First-principles data

HISS predicts that KNaTl2O2 (space group Cm) has a theoretical minimum direct band gap of 2.703 eV and a harmonic average of the effective mass of holes over crystal directions of 1.284 m_e.
r²SCAN predicts that the neutral point defect Te_Sb (site 3 of 3) in a sheet of ScSbSe₂Te (30-atom host supercell) has a z_max − z_min of the atomic positions of 7.095 Å, an average nearest-neighbor outward relaxation at the defect site of 0.157 Å and a displacement d_max of the most displaced host atom of 0.425 Å.
PBE0 gives the point defect Rh_Mg in huanzalaite (MgWO₄) (1 out of 4) (remark: doubtful: the run may have ended in a false, metastable or unconverged electronic or spin state) a theoretical max. energy gap near EF of 1.189 eV, a theoretical energy gap between occupied and unoccupied states of 0.000 eV and a largest local magnetic moment (spin contribution) of 0.677 μB. Experiment gives MgWO4 (P2/c) an optical gap of 4.17 eV (at an unstated temperature, by ultraviolet–visible spectroscopy, on a sample made by solid-state reaction).
GGA-PBEsol predicts that VW4O12 (space group I4/mmm) has a density of states within about 0.4 eV of the Fermi energy of 0.310 states/eV per atom, a spin polarization ratio near the Fermi energy of 26.74 % and a largest local magnetic moment (spin contribution) of 2.000 μB.
MS-B86bl predicts that a (101) film of VCr4Al (about 8 Å thick, with W for the outermost Cr) has a theoretical E_gap of 0.00 eV.
GGA-PBEsol predicts that Tl₂HfCl₄Br₂ (space group C2/m, monoclinic) has an E_form of -1.47 eV atom⁻¹.
HSE06 predicts that the neutral point defect Nᵢ in TiTaAl₄ (space group I4̄m2, tetragonal) (24-atom host supercell) has a density of states within about 0.4 eV of the Fermi energy of 0.390 states/eV per atom.
r²SCAN predicts that the neutral point defect V_Mo in Zr₂MoGe₆ (space group C222, orthorhombic) (36-atom host supercell) has an average nearest-neighbor outward relaxation at the defect site of 0.007 Å and a displacement d_max of the most displaced host atom of 0.093 Å.
HSE06 gives Na2MgZrSe4 (space group P2/m) a me* of 0.50 m_e.
GGA-PBEsol predicts that LaNiGe (space group P6₃/mmc, hexagonal) has a volume of 20.5 Å3/atom.
LDA gives ScCu₄Al (space group F4̄3m, cubic) a density of states within about 0.4 eV of the Fermi energy of 0.280 states/eV per atom.
HSE06+D3(BJ) gives a sheet of TaW2S6 (space group Cm) (1 layer) a workfunction of 5.92 eV.
PBEsol+DMFT gives the point defect Sc_Ti (8-fold site) in Ti₅Sb₃ (space group P6₃/mcm, hexagonal) (1 out of 20) a max. long-lived d moment (PM state) of 0.417 μB and a max. instantaneous d moment of 1.726 μB.
GGA-PBEsol predicts that ScZrFeSi₂ (space group C2/m, monoclinic) has a volume of 15.6 Å3/atom.
r2SCAN+D3(BJ)-ATM+SOC predicts that Cs₂TiF₆(110) (space group Fm3̄m, cubic) (t_film = 12.7 Å) has a theoretical minimum direct band gap of 5.354 eV.
CHGNet 0.3.0 (machine-learned potential) gives URh₂Ge₂ (space group P4/nmm, tetragonal) (remark: not the ground state) a volume of 17.8 Å3/atom.
GW (G0W0@r2SCAN) gives MgBe3Ge4P8 (space group C2) a median energy of optical transitions of 5.404 eV.
r2SCAN+rVV10 predicts that the point defect Ca_Sr (8-fold site) in Sr₃Sn₂O₇ (space group Cmcm, orthorhombic) (1 out of 6) has a ΔE_sub of 0.11 eV.
HISS+SOC gives ZrPd₂Cu(100) (space group Pmmn, orthorhombic) (t_film = 4.6 Å) a workfunction of 4.54 eV.
GGA-PBEsol gives RbGdO₂ (space group R3̄m, rhombohedral) a length of lattice vector a of 3.518 Å and a c-axis length of 19.36 Å. In the lab, it shows a = 3.548, c = 19.58 Å (diffraction).
HSE06 predicts that TiNi₂Ga(110) (space group P4/mmm, tetragonal) (t_film = 6.4 Å) has a workfunction of 4.45 eV.
r²SCAN gives Mg substituting for Pd in PdAl (space group P213) (12.5% Mg) a density of states within about 0.4 eV of the Fermi energy of 0.201 states/eV per atom.
r²SCAN gives a sheet of PbZnO2 (space group P4mm) (2 layers) (remark: doubtful: the gap is so narrow that the bands may be crossed or inverted) a theoretical E_gap of 0.06 eV.
revTPSS gives a neutral As vacancy in GaAl3P3As (space group Pm) (32-atom cell, from the pure elements) (remark: doubtful: it includes the strain energy of another functional's geometry) an E_form of 3.53 eV.
optB88-vdW gives SrZrO₃(001) (space group C2/c, monoclinic) (t_film = 11.1 Å) an electron affinity (EA) of 1.50 eV.
rMS-RPBEl predicts that Cu₄Ge₂S₂Te₃Se (space group P1, triclinic) has a density of states within about 0.4 eV of the Fermi energy of 0.306 states/eV per atom.
r²SCAN gives the point defect B_Si (next to 4 Si) in GeSi₂ (space group P2/m, monoclinic) (12.5% B doping) a length of lattice vector a of 6.605 Å, a lattice parameter b of 3.774 Å, a c-axis length of 9.354 Å, a ⟨dNN⟩ (dopant site, 4-fold coordination) of 2.108 Å and a volume change per atom of -7.170 %.
HISS gives FeCoHfSi₂(100) (space group I4̄m2, tetragonal) (t_film = 3.8 Å) (remark: doubtful) an electron affinity (EA) of 4.32 eV.
r2SCAN+SOC predicts that the neutral point defect V_Ta in CaTaGe (space group P4/nmm, tetragonal) (24-atom host supercell) has a density of states within about 0.4 eV of the Fermi energy of 0.642 states/eV per atom.
PET-OMAD-S (machine-learned potential) predicts that ZrPdSb(001) (space group Pnma, orthorhombic) (t_film = 11.9 Å) has a surface energy of 1.50 J/m².
HSE06 predicts that the point defect Co_Ni (13-fold site) in Ni₈N (space group Fm3̄m, cubic) (1 out of 32) (remark: doubtful: it includes the strain energy of another functional's geometry) has a ΔE_sub of -2.55 eV.
r²SCAN gives LaRhGa₄Si₂ (space group P4/mmm, tetragonal) a length of lattice vector a of 4.339 Å, a c-axis length of 7.769 Å, a volumetric mass density of 6.548 g/cm^3, a mean nearest-neighbour distance of 2.569 Å and a Si–neighbour distance averaged over the 5 closest atoms of 2.532 Å.